DFT results

monoclinic Fe2InP [P21], ε_biax = -1.6% in the (100) plane | PBEsol | calculated electronic band gap: 0.00 eV
cubic AuLi3 [Fm-3m] | PBEsol | lowest optical-branch frequency at the BZ center (negative for an imaginary mode): 175.2 1/cm
tetragonal CuRuTaTi [P4mm] | PET-OMat-S (machine-learned potential) (remark: without LO-TO splitting) | highest optical phonon frequency at Γ: 279 1/cm
HfSe4Sn, two-dimensional (2D) nanosheet, uniaxial strain εxx = +1%, x ∥ shortest lattice vector | optB86b-vdW | WF: 6.09 eV
orthorhombic HfO5W [Pmc21] | PBEsol | CBM effective mass: 1.74 m0
orthorhombic Ge2N2O [Cmc21] | SCAN | calculated electronic band gap: 3.01 eV
orthorhombic Al2AsGa4P5 [Pmm2], uniaxially strained by -1.5% along [010] | PBEsol | lattice parameter along the a axis: 3.881 angstrom | lattice constant b: 3.821 angstrom | lattice parameter c: 16.56 angstrom | calculated density: 3.805 g/cm3 | ⟨dNN⟩: 2.360 angstrom | shortest center-to-vertex distance in the Ga coordination polyhedron: 2.350 angstrom
MgO, 10 GPa | r²SCAN | mean electronic dielectric constant ε∞: 2.956 | static refractive index n(0) averaged over directions: 1.719 | Δn (ne − no): 0.000; vs observed: MgO (Fm-3m) at ambient pressure: electronic permittivity = 3 (from n squared), refractive index = 1.7 (approximate)
tetragonal GeSi3 [P-4m2] | GFN1-xTB (tight binding) | cell volume per atom: 22.6 Å³ per atom
monoclinic Al2GaInO6 [Cm], ε_biax = +3% in the (010) plane | PBE | CBM effective mass: 0.29 m0
15R-CSi, uniaxially strained by -0.5% along [0001] | GFN1-xTB (tight binding) | cell volume per atom: 11.3 Å³ per atom; vs observed: unstrained CSi (P3m1): volume = 10.34 Å³/atom (diffraction)
orthorhombic AgCu5Sb2 [Amm2] | PBEsol (remark: doubtful: it relaxed to a cell whose proportions differ from the given one's by over 8%) | density of electronic states g(E) within roughly 0.2 eV on either side of the Fermi level: 0.251 states/eV per atom